Simulation summary

| Formula | Space group | Case | Functional | Remark | Volume [Å³ per atom] | lab value |
|---|---|---|---|---|---|---|
| orthorhombic WMoS4 | Pmma, no. 51 | at 3 GPa | r2SCAN+rVV10 | - | 17 | - |
| trigonal SnSi5Ge6 | P3m1, no. 156 | -3% biaxial strain in the (0001) plane | SevenNet-l3i5 (machine-learned potential) | - | 22 | - |
| cubic BST50 | Fm-3m, no. 225 | -1% biaxial strain in the (111) plane | rigid-ion Morse (force field) | - | 12 | - |
| orthorhombic Ge2ZrTiO6 | Amm2, no. 38 | - | DFT-PBE | - | 14 | - |
| rhombohedral magnesium bromide | R-3m, no. 166 | - | PBE+D3(BJ) | - | 26 | - |
| tetragonal Sr2AuCrO4 | P4/mmm, no. 123 | - | DFT-PBE | not the ground state | 15 | - |
| rhombohedral CoCu | R-3m, no. 166 | -1.5% uniaxial strain along [11-20] | DFT-PBE | - | 11 | - |
| SnSi4C3Ge2 | P3m1 | - | rev-vdW-DF2 | - | 15 | - |
| YTaO4 | P21 | - | MACE-MPA-0 (machine-learned potential) | - | 12 | YTaO4 (P2/c): volume 12.25 Å³/atom (diffraction) |
| trigonal Mo4S4SeTe3 | P3m1, no. 156 | - | MACE-MPA-0+D3(BJ) (machine-learned potential) | - | 20 | - |
| rhombohedral LaYAl2O6 | R32, no. 155 | -2% uniaxial strain along [0001] | DFT-PBE | - | 11 | - |
| rhombohedral B5NP2As2 | R3m, no. 160 | - | MACE-MPA-0 (machine-learned potential) | - | 12 | - |
| siderite (iron carbonate) | - | +0.8% biaxial strain in the (0001) plane | DFT-PBE | - | 10 | unstrained FeCO3 (R-3c): volume 9.75 Å³/atom (diffraction) |
| orthorhombic EuLa3Pt2Al14 | Imm2, no. 44 | - | PBE+U | - | 21 | - |
| alpha-germanium nitride | - | - | r2SCAN+D3(BJ) | - | 12 | - |
| cubic In4Sb3P | P-43m, no. 215 | - | revTPSS | - | 33 | - |
| rock-salt CsBr | Fm-3m | - | DFT-PBE | - | 50 | - |
| monoclinic TiVO4 | P2_1/c, no. 14 | - | DFT (LDA) | - | 10 | - |
| trigonal WMoSeTe3 | P3m1, no. 156 | +0.5% biaxial strain in the (0001) plane | rev-vdW-DF2 | - | 24 | - |
| perovskite MgCNi3 | - | +0.8% uniaxial strain along [001] | DFT-PBE | - | 11 | - |
| cubic TiPtSi | F-43m, no. 216 | - | MACE-MPA-0 (machine-learned potential) | - | 17 | - |
| YIn2GaO6 | R3 | - | DFT (r2SCAN) | - | 12 | - |
| Ti2SiGe | Pmmm | - | DFT-PBE | - | 15 | - |
| cubic Ba2ZrSnO6 | Fm-3m, no. 225 | - | DFT-PBE | - | 15 | - |